DFT results

wurtzite ZnTe [P63mc], at 4.5 GPa / GGA-PBEsol (remark: doubtful: the result may have an error that comes from the set-up or the analysis) / effective mass of electrons: 0.13 m_e [observed: ZnTe (phase not stated) at ambient pressure: electron mass 0.122 m_e (3.5 K, cyclotron resonance)]
antifluorite Mg2Si, -0.8% uniaxial strain along [111] / GGA-PBEsol / polycrystalline shear wave velocity: 4.707 km s⁻¹ / ΘD (elastic): 560.4 K [observed: unstrained Mg2Si (Fm-3m): Debye temperature 570 K (from elastic constants, resonant ultrasound)]